First-principles data

Within r2SCAN meta-GGA, Sr₂₄Ca₇RhO₃₂ (space group Pm) is found to have a magnetic moment of 0.00 μ_B/atom.
Within HSE06 hybrid DFT, Rb₂Pb₂Te₃ (space group Pnma) is found to have a computed bandgap of 1.58 eV.
velikite (Cu₂HgSnS₄) was studied in HSE06 hybrid DFT, where its computed minimum direct band gap equals 0.69 eV and its computed band-gap energy (incl. SOC) equals 0.69 eV. When it is measured, the band gap is 0.9 eV (powder, diffuse reflectance).
HfTaC (space group Pnma) was studied in revTPSS, where its magnetic moment equals 0.00 μ_B/atom.
SrPb₃S₄ (space group R3̄m) was studied in HSE06 hybrid DFT, where its volume equals 26.9 Å^3/atom.
double perovskite Sr₂LaBiO₆ was studied in HSE06 hybrid DFT, where its computed minimum direct band gap equals 4.03 eV, its ρ equals 6.53 g/cc and its signed distance to the hull of all other phases (positive above) equals -13 meV atom⁻¹.
Within r2SCAN meta-GGA, interstitial C in Tb4Pb2C (space group I4/mmm) (remark: 4f moments left out) is found to have a binding energy of an extra carbon atom to the host lattice of -0.12 eV, an excess volume of the cell with one added C atom over the pristine cell of 10.9 Å3 and a net spin moment change of the simulation cell after inserting one carbon atom of 0.00 Bohr magnetons.
SmErO₃ (space group Pnma) was studied in r2SCAN meta-GGA, where its heat of formation equals -3.81 eV atom⁻¹.